Q: What does MACE-MPA-0 (machine-learned potential) give for Y2RuSi (P4/mmm)?
A: The elastic constant C$_{44}$ is 38.62 GPa, the Poisson's ratio ν$_H$ in the Hill approximation is 0.353, the polycrystalline P-wave velocity is 4.600 km/s, the transverse acoustic velocity v$_T$ in polycrystalline form is 2.194 km/s and the Debye temperature from elastic wave velocities is 266.8 K.

Task: estimate the DFT (PBEsol) result for MgSe (P4$_2$/mnm, no. 136).
Answer: elastic constant C$_{11}$ 39.56 GPa, elastic constant C$_{12}$ 42.71 GPa, elastic constant C$_{13}$ 39.52 GPa, elastic constant C$_{33}$ 77.03 GPa and elastic constant C$_{44}$ 12.48 GPa

Task: estimate the HSE06 hybrid DFT result for LaYCu2 (Amm2) (on the lattice of LaYPd2).
Answer: theoretical E$_g$ 0.0 eV

Q: What does DFT-LDA give for L12 Ni$_3$Fe ((001) in-plane biaxial strain of +2.4%) (remark: without LO-TO splitting)?
A: The highest Γ-point phonon frequency is 287 cm^-1.

Task: estimate the r2SCAN+D4 result for Ga$_2$Al$_4$P$_3$As$_3$ (P3m1, no. 156) (remark: without LO-TO splitting).
Answer: highest Γ-point phonon frequency 467 cm^-1

Q: What does r2SCAN meta-GGA give for Sr$_3$P$_2$ (C2/m, no. 12)?
A: The highest Gamma-point phonon wavenumber of the calculated cell is 289.7 cm^-1.

Task: estimate the MACE-MPA-0+D3(BJ) (machine-learned potential) result for CaPbGa2O5 (Cm).
Answer: transverse acoustic velocity v$_T$ in polycrystalline form 2.641 km/s and Debye temperature from elastic wave velocities 373.4 K

Task: estimate the PET-OMat-S (machine-learned potential) result for SrCaPd$_2$Zn (Imm2, no. 44).
Answer: mean atomic volume 23 Å³/atom

Task: estimate the HSE06 hybrid DFT result for Li4ZnN2 (R-3m).
Answer: theoretical E$_g$ 2.1 eV

Task: estimate the N12 result for CdTa$_2$O$_6$ (Imm2, no. 44).
Answer: average electronic part of the relative permittivity 5.590 and zero-frequency electronic refractive index (directional average) 2.364

Task: estimate the DFT (PBEsol) result for Zn$_2$SeSF$_2$ (P1, no. 1).
Answer: mean atomic volume 20 Å³/atom

Task: estimate the DFT (PBEsol) result for LaSnSbSe6 (P312).
Answer: mean atomic volume 29 Å³/atom

Task: estimate the DFT-LDA result for LiBeP (R-3m).
Answer: mean atomic volume 13 Å³/atom
Experimentally, LiBeP (P4/nmm) has a volume of 13.15 Å³/atom (diffraction).

Task: estimate the DFT-LDA result for HfZrBr$_5$Cl (Cm, no. 8) (remark: doubtful: it includes the strain energy of another functional's geometry).
Answer: enthalpy of mixing ΔH$_{mix}$ from the Amm2 end members Zr$_2$Br$_5$Cl and Hf$_2$Br$_5$Cl -3.643 meV atom⁻¹

Q: What does r2SCAN meta-GGA give for NaSr$_2$AsO (P4/mmm, no. 123)?
A: The mean atomic volume is 23 Å³/atom.

Task: estimate the HSE06 hybrid DFT result for ordered Zn$_{0.25}$Hg$_{0.75}$Te (Amm2, no. 38).
Answer: mean atomic volume 34 Å³/atom